{"formula": "Co3AgPd2Sb6", "sg": "No. 148", "xc": "LDA (VWN)", "theoretical band gap [eV]": 0.0}
{"formula": "β-NaFeO2-type cadmium germanium nitride(010) slab", "case": "film thickness 10.3 Å", "xc": "HSEsol+SOC", "theoretical band gap [eV]": 2.1}
{"formula": "SnSSe", "sg": "No. 12", "xc": "HSEsol", "theoretical band gap [eV]": 1.5, "expt.": "SnSSe (alloy, P-3m1): band gap 1.59 eV (nanostructure, diffuse reflectance)"}
{"formula": "ZrTiAs2Te2", "sg": "Imm2", "xc": "HISS", "theoretical band gap [eV]": 0.0}
{"formula": "CsNa2Ag3P2", "sg": "C2/m", "xc": "HSE06", "theoretical band gap [eV]": 1.3}
{"formula": "InAl2As2Sb", "sg": "I-4m2", "xc": "r2SCAN+D4+SOC", "theoretical band gap [eV]": 1.0}
{"formula": "Ir2CoAl", "sg": "P3m1", "case": "(11-20) surface, 5.4 Å film", "xc": "PBEsol+DMFT", "theoretical band gap [eV]": 0.0}
{"formula": "MgAuAg3(110) slab", "sg": "No. 63", "case": "film thickness 7.9 Å", "xc": "PBEsol", "theoretical band gap [eV]": 0.0}
{"formula": "VGe2O6", "sg": "C2/c", "case": "(001) surface, 7.8 Å film", "xc": "HSE12s", "remark": "doubtful: the run may have ended in a false, metastable or unconverged electronic or spin state", "theoretical band gap [eV]": 0.0}
{"formula": "Hf4ZrC5", "sg": "I4/m", "case": "(110) surface, 5.2 Å film", "xc": "PBEsol", "theoretical band gap [eV]": 0.0}
{"formula": "Heusler ScCu2Ga(110) slab", "sg": "No. 225", "case": "film thickness 10.8 Å", "xc": "HISS", "theoretical band gap [eV]": 0.0}
{"formula": "ScAuZnAl", "case": "(110) slab, thickness of about 9 Å, with substitution of the outermost Zn by Hg", "xc": "PBEsol", "theoretical band gap [eV]": 0.0}
{"formula": "LaPdBi2", "case": "(101) slab, about 8 Å thick, orientation given in the ordered crystal's axes, with antimony in place of the outermost bismuth", "xc": "HSE12", "theoretical band gap [eV]": 0.0}
{"formula": "Ca3Pt2Au", "sg": "Cmmm", "case": "(010) surface, 14.7 Å film", "xc": "r²SCAN", "theoretical band gap [eV]": 0.0}
{"formula": "Sc6Zr3SO2", "sg": "No. 12", "xc": "HSE06", "theoretical band gap [eV]": 0.0}
{"formula": "Si4CGe3(11-20) slab", "sg": "No. 156", "case": "film thickness 5.5 Å", "xc": "PBEsol", "theoretical band gap [eV]": 0.0}
{"formula": "CoPt", "case": "(001) slab, thickness of about 7 Å, with substitution of the outermost Pt by Pd", "xc": "r2SCAN+SOC", "theoretical band gap [eV]": 0.0}
{"formula": "Hf2ZrTiPt4S16", "sg": "No. 12", "xc": "SOGGA11-X", "theoretical band gap [eV]": 3.0}
{"formula": "Sc6Sn2O(111) slab", "sg": "No. 225", "case": "film thickness 20.5 Å", "xc": "LDA", "theoretical band gap [eV]": 0.0}
{"formula": "LaScO3 (lanthanum scandate)", "sg": "No. 11", "case": "(001) slab, film thickness 12.8 Å", "xc": "PBEsol", "theoretical band gap [eV]": 3.5, "expt.": "bulk LaScO3 (Pnma): band gap 6.0 eV (onset of optical conductivity)"}
{"formula": "iron metagermanate clinopyroxene(001) slab", "sg": "No. 15", "case": "film thickness 5.0 Å", "xc": "r²SCAN", "theoretical band gap [eV]": 0.9}
{"formula": "Ni10PbSiAs2", "sg": "I4/mmm", "xc": "HSEsol", "theoretical band gap [eV]": 0.0}
{"formula": "Hg5S3Se2(100) slab", "sg": "No. 5", "case": "film thickness 4.7 Å", "xc": "HSE06", "theoretical band gap [eV]": 3.1}
{"formula": "VPO5 (vanadyl phosphate)", "sg": "No. 129", "case": "2D sheet, number of layers: 1", "xc": "r²SCAN", "theoretical band gap [eV]": 2.0}
{"formula": "Co2Pt6Ni(010) slab", "sg": "No. 69", "case": "film thickness 16.8 Å", "xc": "r²SCAN", "theoretical band gap [eV]": 0.0}
{"formula": "YbIr", "case": "(110) slab, thickness of about 12 Å, with substitution of the outermost Ir by Ag", "xc": "HSE06", "theoretical band gap [eV]": 0.0}
{"formula": "WFe2Al(110) slab", "sg": "No. 123", "case": "film thickness 8.1 Å", "xc": "HSEsol", "theoretical band gap [eV]": 0.0}
{"formula": "Ti5Fe4Ga(101) slab", "sg": "No. 123", "case": "film thickness 8.6 Å", "xc": "r²SCAN", "theoretical band gap [eV]": 0.0}
{"formula": "NiCu3(001) slab", "sg": "No. 59", "case": "film thickness 4.3 Å", "xc": "r2SCAN+rVV10", "theoretical band gap [eV]": 0.0, "expt.": "bulk Cu0.75Ni0.25 (alloy, Fm-3m): band gap 0 eV (metallic, no gap)"}
{"formula": "HfTi4C5(110) slab", "sg": "No. 12", "case": "film thickness 8.8 Å", "xc": "PBEsol", "theoretical band gap [eV]": 0.0}
{"formula": "CdBr2", "sg": "P63mc", "case": "sheet, 2 layers", "xc": "vdW-DF-cx", "theoretical band gap [eV]": 3.0, "expt.": "bulk CdBr2 (R-3m): band gap 4.47 eV"}
{"formula": "Sc4Zr", "sg": "I4/m", "xc": "r2SCAN+SOC", "theoretical band gap [eV]": 0.0}